Computed values

| compound | symmetry | method | result | experiment |
|---|---|---|---|---|
| auricupride (Cu₃Au) | - | optB86b-vdW | isotropic shear modulus 48.8 GPa; E (polycrystalline average) 132 GPa; orientation-averaged Poisson's ratio 0.356; elastic stiffness c11 191 GPa; elastic stiffness c12 134 GPa; elastic stiffness c13 134 GPa | C11 = 190.7 GPa (fcc, single crystal, ordered), C12 = 135 GPa (L1_2, single crystal, 298 K); Cu3Au (fcc, Fm-3m): Young's modulus = 114.74 GPa (polycrystal) |
| cubic BaSnO3 | Pm-3m | PBE | isotropic shear modulus 88.7 GPa; E (polycrystalline average) 218 GPa; orientation-averaged Poisson's ratio 0.229; elastic stiffness c11 251 GPa; elastic stiffness c12 76.1 GPa; elastic stiffness c13 76.1 GPa | shear modulus = 99.9 GPa (cubic, ceramic), Young's modulus = 244 GPa (cubic, ceramic, 298 K, about 95% dense), Poisson's ratio = 0.22 (cubic, ceramic) |
| KTaO3 | Pm-3m | AM05 | isotropic shear modulus 128 GPa; E (polycrystalline average) 317 GPa; orientation-averaged Poisson's ratio 0.236; elastic stiffness c11 447 GPa; elastic stiffness c12 76.5 GPa; elastic stiffness c13 76.5 GPa | shear modulus = 124 GPa, Young's modulus = 316 GPa, Poisson's ratio = 0.27, C11 = 434.4 GPa (cubic perovskite, single crystal, Brillouin scattering), C12 = 102.7 GPa (cubic perovskite, single crystal, Brillouin scattering) |
| YAP (yttrium orthoaluminate) | - | r²SCANh | isotropic shear modulus 129 GPa; E (polycrystalline average) 322 GPa; orientation-averaged Poisson's ratio 0.250; elastic stiffness c11 324 GPa; elastic stiffness c12 140 GPa; elastic stiffness c13 134 GPa | - |
| calcite-type manganese carbonate | - | LDA | isotropic shear modulus 51.2 GPa; E (polycrystalline average) 134 GPa; orientation-averaged Poisson's ratio 0.312; elastic stiffness c11 234 GPa; elastic stiffness c12 97.4 GPa; elastic stiffness c13 81.2 GPa | C11 = 224 GPa (Brillouin scattering), C12 = 93 GPa (Brillouin scattering), C13 = 76 GPa (Brillouin scattering) |
| hcp holmium | - | r²SCAN+D3 | isotropic shear modulus 31.3 GPa; E (polycrystalline average) 76.0 GPa; orientation-averaged Poisson's ratio 0.213; elastic stiffness c11 89.1 GPa; elastic stiffness c12 30.3 GPa; elastic stiffness c13 16.9 GPa | shear modulus = 26.7 GPa (low reliability), Young's modulus = 64.8 GPa (hcp, 300 K), Poisson's ratio = 0.231 (hcp, 300 K), C11 = 76.5 GPa (295 K, measured values compiled by Hearmon), C12 = 25.6 GPa (hexagonal, single crystal, 298 K), C13 = 21 GPa (single crystal) |
| lanthanum zirconate pyrochlore | - | rev-vdW-DF2 | isotropic shear modulus 85.7 GPa; E (polycrystalline average) 219 GPa; orientation-averaged Poisson's ratio 0.276; elastic stiffness c11 270 GPa; elastic stiffness c12 109 GPa; elastic stiffness c13 109 GPa | shear modulus = 94.2 GPa (pyrochlore, ceramic, 298 K, fully dense value, ultrasonic pulse-echo), Young's modulus = 236.2 GPa (polycrystal, 95.5% dense, pulse-echo), Poisson's ratio = 0.268 (pyrochlore, 298 K, ultrasonic pulse-echo) |
| cubic perovskite barium zirconate | - | B3LYP | isotropic shear modulus 96.8 GPa; E (polycrystalline average) 241 GPa; orientation-averaged Poisson's ratio 0.243; elastic stiffness c11 298 GPa; elastic stiffness c12 85.1 GPa; elastic stiffness c13 85.1 GPa | shear modulus = 97.2 GPa (polycrystal, 96% dense, 298 K), Young's modulus = 240.5 GPa (polycrystal, 96% dense, 298 K), Poisson's ratio = 0.237 (polycrystal, 96% dense, 298 K) |
| trigonal magnesium bismuthide | - | PBEsol | isotropic shear modulus 16.4 GPa; E (polycrystalline average) 43.4 GPa; orientation-averaged Poisson's ratio 0.319; elastic stiffness c11 64.1 GPa; elastic stiffness c12 34.5 GPa; elastic stiffness c13 22.7 GPa | shear modulus = 13.4 GPa (resonant ultrasound spectroscopy), Young's modulus = 36 GPa (by resonant ultrasound spectroscopy) |
| cadmium telluride (CdTe) | - | LAK | isotropic shear modulus 13.2 GPa; E (polycrystalline average) 35.3 GPa; orientation-averaged Poisson's ratio 0.338; elastic stiffness c11 47.5 GPa; elastic stiffness c12 30.5 GPa; elastic stiffness c13 30.5 GPa | shear modulus = 14.2 GPa, Young's modulus = 37.3 GPa, Poisson's ratio = 0.41 (zincblende), C11 = 53.5 GPa (cubic), C12 = 36.8 GPa (cubic, single crystal) |
| NaSi3BO8 | P-1 | r²SCANh | isotropic shear modulus 51.5 GPa; E (polycrystalline average) 126 GPa; orientation-averaged Poisson's ratio 0.228; elastic stiffness c11 233 GPa; elastic stiffness c12 13.4 GPa; elastic stiffness c13 51.4 GPa | - |
| chalcopyrite cadmium silicon phosphide | - | SCAN | isotropic shear modulus 44.0 GPa; E (polycrystalline average) 113 GPa; orientation-averaged Poisson's ratio 0.280; elastic stiffness c11 130 GPa; elastic stiffness c12 60.7 GPa; elastic stiffness c13 68.0 GPa | - |
| cattierite (cobalt disulfide) | - | OFR2 | isotropic shear modulus 75.1 GPa; E (polycrystalline average) 188 GPa; orientation-averaged Poisson's ratio 0.252; elastic stiffness c11 221 GPa; elastic stiffness c12 78.6 GPa; elastic stiffness c13 78.6 GPa | - |
| orthorhombic Mg₁₀Si₃O₁₄(OH)₄ | Pnn2 | vdW-DF2 | isotropic shear modulus 85.5 GPa; E (polycrystalline average) 211 GPa; orientation-averaged Poisson's ratio 0.234; elastic stiffness c11 244 GPa; elastic stiffness c12 55.5 GPa; elastic stiffness c13 86.2 GPa | Mg10Si3O14(OH)4 (superhydrous B, Pnnm): shear modulus = 96.99 GPa (Hill average of single-crystal elastic constants), Poisson's ratio = 0.24 (Hill average of single-crystal elastic constants) |
| eta-TiNi3 | P63/mmc | r²SCAN+D3 | isotropic shear modulus 113 GPa; E (polycrystalline average) 291 GPa; orientation-averaged Poisson's ratio 0.283; elastic stiffness c11 387 GPa; elastic stiffness c12 154 GPa; elastic stiffness c13 127 GPa | - |
| geikielite (magnesium titanate) | R3̄ | r2SCAN | isotropic shear modulus 96.6 GPa; E (polycrystalline average) 246 GPa; orientation-averaged Poisson's ratio 0.273; elastic stiffness c11 349 GPa; elastic stiffness c12 147 GPa; elastic stiffness c13 92.4 GPa | - |
| zinc aluminate spinel | Fd3̄m | RPBE | isotropic shear modulus 96.6 GPa; E (polycrystalline average) 245 GPa; orientation-averaged Poisson's ratio 0.268; elastic stiffness c11 257 GPa; elastic stiffness c12 136 GPa; elastic stiffness c13 136 GPa | shear modulus = 95.1 GPa (gahnite, Voigt-Reuss-Hill average, Brillouin scattering), Young's modulus = 282 GPa (polycrystal), C11 = 295 GPa (spinel, single crystal, 298 K, Brillouin scattering), C12 = 163 GPa (spinel, single crystal, 298 K, Brillouin scattering) |
| alpha-titanium | - | HSEsol | isotropic shear modulus 73.5 GPa; E (polycrystalline average) 186 GPa; orientation-averaged Poisson's ratio 0.267; elastic stiffness c11 232 GPa; elastic stiffness c12 88.4 GPa; elastic stiffness c13 81.6 GPa | shear modulus = 44 GPa, Young's modulus = 116 GPa (hcp, 293 K), Poisson's ratio = 0.34 (hcp), C11 = 162.4 GPa (hcp, single crystal, 298 K), C12 = 90 GPa (experimental value quoted from Landolt-Börnstein), C13 = 69 GPa (hcp alpha, single crystal, ultrasonic) |
| B20 cobalt monosilicide | P2₁3 | revPBE | isotropic shear modulus 113 GPa; E (polycrystalline average) 287 GPa; orientation-averaged Poisson's ratio 0.274; elastic stiffness c11 353 GPa; elastic stiffness c12 141 GPa; elastic stiffness c13 141 GPa | C11 = 354.3 GPa (single crystal, 6.5 K, sound velocities), C12 = 131.3 GPa (single crystal, 300 K) |
| rutile SnO2 | P42/mnm | r2SCAN | isotropic shear modulus 98.2 GPa; E (polycrystalline average) 254 GPa; elastic stiffness c11 252 GPa; elastic stiffness c12 173 GPa; elastic stiffness c13 151 GPa; elastic stiffness c33 437 GPa | shear modulus = 101.8 GPa (cassiterite (rutile structure), 298 K, isotropic average), Young's modulus = 233 GPa, C11 = 261.7 GPa (single crystal), C12 = 177.2 GPa (single crystal), C13 = 155.5 GPa (cassiterite (rutile structure), 298 K), C33 = 449.6 GPa (cassiterite (rutile structure), 298 K) |
| Ti2AlN | P63/mmc | BEEF-vdW | isotropic shear modulus 119 GPa; E (polycrystalline average) 285 GPa; orientation-averaged Poisson's ratio 0.197; elastic stiffness c11 311 GPa; elastic stiffness c12 68.5 GPa; elastic stiffness c13 90.8 GPa | shear modulus = 124 GPa (MAX phase, hexagonal), Young's modulus = 285 GPa (211 MAX phase), Poisson's ratio = 0.18 (MAX phase, hexagonal) |
| cubic potassium (K) | Im3̄m | LDA | isotropic shear modulus 1.46 GPa; E (polycrystalline average) 3.96 GPa; orientation-averaged Poisson's ratio 0.354; elastic stiffness c11 5.0 GPa; elastic stiffness c12 4.2 GPa; elastic stiffness c13 4.2 GPa | shear modulus = 1.27 GPa (bcc, 90 K), Young's modulus = 3.4 GPa, Poisson's ratio = 0.35 (bcc), C11 = 3.7 GPa (300 K), C12 = 3.15 GPa (bcc, single crystal, 295 K, adiabatic) |
| cubic STO | - | optB88-vdW | isotropic shear modulus 115 GPa; E (polycrystalline average) 284 GPa; orientation-averaged Poisson's ratio 0.236; elastic stiffness c11 333 GPa; elastic stiffness c12 102 GPa; elastic stiffness c13 102 GPa | shear modulus = 116.8 GPa, Young's modulus = 285 GPa, Poisson's ratio = 0.236, C11 = 311.6 GPa (cubic perovskite, single crystal, 295 K, resonant ultrasound spectroscopy), C12 = 102 GPa (cubic perovskite, single crystal, 300 K, resonant ultrasound spectroscopy) |
| antifluorite diberyllium boride | Fm3̄m | RPBE | isotropic shear modulus 110 GPa; E (polycrystalline average) 263 GPa; orientation-averaged Poisson's ratio 0.191; elastic stiffness c11 255 GPa; elastic stiffness c12 84.8 GPa; elastic stiffness c13 84.8 GPa | shear modulus = 123 GPa (ceramic, ultrasonic velocity) |